Simulation summary

Ru3Ir5 [Amm2], neutral V_Ru center (site 1 of 3), cell size N_atoms = 32
functional: GGA-PBEsol
density of states N(E) averaged over approximately E_F ± 0.4 eV: 0.968 states/eV per atom

tetragonal BaPbO3 [I4/mcm], F substituting for O (6-fold site), 8.33% F
functional: PBE+rVV10L
calculated E_LUMO − E_HOMO: 0.000 eV

zinc-blende GaSb [F-43m], (110) surface, 13.0 Å film
functional: GGA-PBEsol
calculated E_gap: 0.37 eV
experiment: bulk GaSb (F-43m): band gap = 0.8 eV (80 K, optical absorption edge)

ordered Ga0.5Al0.5P [P3m1], (11-20) surface, thickness t = 5.8 Å
functional: GGA-PBE
E_vac − E_VBM: 5.72 eV

SnSi2CGe2 [P3m1], neutral Sn_Ge center (next to 4 Si), cell size N_atoms = 24
functional: LDA
calculated E_LUMO − E_HOMO: 0.000 eV

WSSe [P-6m2], Nb_W center (next to 6 S), 1/8 substitution
functional: LDA
remark: doubtful: it includes the strain energy of another functional's geometry
substitution energy: -0.99 eV

hcp yttrium [P63/mmc], (10-10) surface, thickness t = 9.3 Å
functional: GGA-PBE
remark: doubtful: it includes the strain energy of another functional's geometry
specific surface energy: 0.99 J m-2

ordered ZnSe0.5Te0.5 [R3m], I_Se center, 1/7 substitution
functional: GGA-PBEsol
calculated largest energy gap near the Fermi level: 0.574 eV
calculated E_LUMO − E_HOMO: 0.000 eV
experiment: undoped ZnSe0.5Te0.5 (alloy, F-43m): band gap = 2.3 eV

BiSbSe2Te [R3m], 2D slab, 1L
functional: PBE+D3(BJ)
calculated E_gap: 0.91 eV
experiment: bulk BiSbSe2Te (tetradymite solid solution, R-3m): band gap = 0.3 eV (77 K, scanning tunneling spectroscopy)

Cs4SnS4 [P-43m]
functional: GGA-PBE
remark: doubtful: it includes the strain energy of another functional's geometry
enthalpy of formation: -0.93 eV atom⁻¹

Ca2Au2Pb [P4/mbm], (100) surface, thickness t = 7.9 Å
functional: GGA-PBEsol
remark: doubtful
density of states N(E) averaged over approximately E_F ± 0.2 eV: 0.594 states/eV per atom

AgCdVO4 [Pnma], Cu_Ag center, 1/4 substitution
functional: r²SCAN
remark: doubtful: it includes the strain energy of another functional's geometry
substitution energy: 0.09 eV

orthorhombic MgSiN2 [Pna21], (100) surface, 10.6 Å film
functional: PBE0@PBE
E_vac − E_VBM: 6.11 eV

MgCd2S3 [Imm2]
functional: GGA-PBEsol
enthalpy of formation: -0.88 eV atom⁻¹

silver bismuth sulphide [R-3m], neutral V_Bi center, cell size N_atoms = 28
functional: GGA-PBEsol
average nearest-neighbor outward relaxation at the defect site: 0.243 angstrom
displacement d_max of the most displaced host atom: 0.292 angstrom

Ga2NAs [Cm], neutral V_As center (site 1 of 4), 32-atom supercell, elemental reference states
functional: r2SCAN+D3(BJ)-ATM
remark: doubtful: it includes the strain energy of another functional's geometry
E_form: 2.36 eV

rock-salt YN [Fm-3m], (001) surface, 9.7 Å film
functional: LDA
remark: doubtful: it includes the strain energy of another functional's geometry
specific surface energy: 1.26 J m-2

carobbiite (potassium fluoride), (001) surface, thickness t = 13.6 Å
functional: r²SCAN
E_vac − E_VBM: 6.35 eV
experiment: KF (Fm-3m): ionisation energy = 10.44 eV (photoelectric threshold)

In2NAs [Pmn21]
functional: GGA-PBE
calculated E_gap: 0.00 eV

Ga3P2As [I-4m2], (100) surface, thickness t = 3.9 Å
functional: SCAN
E_vac − E_VBM: 5.49 eV

α-SnO [P4/nmm], Li substituting for Sn, 1 in 16
functional: LDA
density of states N(E) averaged over approximately E_F ± 0.4 eV: 0.097 states/eV per atom

Fe3C2 [I4/mmm], (110) surface, thickness t = 8.0 Å
functional: GGA-PBEsol
density of states N(E) averaged over approximately E_F ± 0.2 eV: 0.716 states/eV per atom
DOS spin polarization near E_F: -49.25 %
largest atomic spin magnetic moment: 2.176 Bohr magnetons

niobium hemicarbide [P-3m1], neutral V_C center, cell size N_atoms = 27
functional: GGA-PBE
density of states N(E) averaged over approximately E_F ± 0.4 eV: 0.600 states/eV per atom

Cs4SnGeI11Cl [Cm]
functional: PET-OMAD-S (machine-learned potential)
atomic volume: 40.9 A^3/atom

Pb2SeTe [R-3m], neutral Te interstitial, 28-atom cell
functional: GGA-PBEsol
displacement d_max of the most displaced host atom: 1.525 angstrom

ScAl [R-3m], with +4.5% equibiaxial strain applied parallel to (111)
functional: RPBE
density of states N(E) averaged over approximately E_F ± 0.4 eV: 0.582 states/eV per atom

lanthanum orthotantalate [C2/c], neutral Li_i center, cell size N_atoms = 24
functional: r²SCAN
remark: doubtful
total spin magnetic moment of the cell: 0.005 Bohr magnetons
largest atomic spin magnetic moment: 0.003 Bohr magnetons

HfZrNi2Al2 [P-62m], neutral Zr vacancy, 36-atom cell
functional: GGA-PBE
density of states N(E) averaged over approximately E_F ± 0.4 eV: 0.576 states/eV per atom

Ta5VC6 [C2/m], (100) surface, 13.2 Å film
functional: GGA-PBEsol
density of states N(E) averaged over approximately E_F ± 0.2 eV: 0.313 states/eV per atom

orthorhombic silver indium disulfide, (010) surface, thickness t = 4.1 Å
functional: WC
E_vac − E_VBM: 6.04 eV

Sn4GeSi3 [Pmm2], As substituting for Si (site 1 of 3), 16.7% As
functional: GGA-PBE
unit cell dimension a: 4.408 angstrom
length of lattice vector b: 4.312 angstrom
c-axis lattice parameter: 12.11 angstrom
average nearest-neighbor distance at the 4-coordinate dopant site: 2.644 angstrom
ΔV_atom/V_atom: 1.735 %

YSbI6 [R3], sheet, 2 layers
functional: r2SCAN+D3(BJ)
cleaving energy: 0.18 J m-2